According to r²SCAN, Zr2GaC (R3m, rhombohedral) has a density of states within about 0.4 eV of the Fermi level of 0.394 states/eV per atom.
According to PET-OMat-S (machine-learned potential), Cd2C3 (C2/m, monoclinic) (remark: doubtful) has a bulk modulus of 76 GPa.
At the MACE-MPA-0 (machine-learned potential) level, Ti2Ru3Bi2 (R3m, rhombohedral) shows a shear modulus (Hill average) of 54.36 GPa, a Young's modulus (Hill average) of 147.8 GPa, an elastic constant C11 of 269.4 GPa, an elastic constant C12 of 138.0 GPa, an elastic constant C13 of 133.2 GPa and an elastic constant C33 of 231.1 GPa.
At the r²SCAN level, Fe2ZnSi (P4/mmm, tetragonal) shows a density of states within about 0.4 eV of the Fermi level of 0.758 states/eV per atom, a spin polarisation near the Fermi level of -58.82 % and a largest spin moment on one atom of 2.168 μB.
At the SevenNet-l3i5 (machine-learned potential) level, CoPdMnNi (R3m, rhombohedral) (1 + 1 superlattice) shows a volume of 12.6 Å³/atom.
According to PBEsol, CaMnO2 (Pmmn, orthorhombic) (4 + 4 superlattice) (remark: not the ground state) has a net magnetic moment of 1.22 μB/atom.
According to PBEsol, HfRhPdAg (Pmmm, orthorhombic) (remark: doubtful: two programs disagree under PBEsol) has a refractive index at 193 nm of 1.229.
At the PBEsol level, zinc cyanamide (R-3m, rhombohedral) shows an elastic constant C44 of 10.76 GPa, a highest zone-centre vibration of the computed cell of 2073 cm⁻¹, a median energy of the optical transitions of 6.430 eV and a Poisson's ratio (Hill average) of 0.378.
According to OFR2, Cs3RbK2As2 (P3m1, trigonal) (remark: doubtful: it includes the strain energy of another functional's geometry) has a formation energy of -0.37 eV/atom.
At the PBEsol level, VZnCd2 (P4/mmm, tetragonal) shows a volume of 16.5 Å³/atom.
Experimentally, VPd2 (Immm) has a volume of 14.18 Å³/atom (diffraction). According to SevenNet-l3i5 (machine-learned potential), VPd2 (Immm) has a volume of 14.5 Å³/atom.
At the TASK level, Hf2Ti2Te3Se3 (Pm, monoclinic) (1 + 1 superlattice) shows a density of states within about 0.4 eV of the Fermi level of 0.544 states/eV per atom.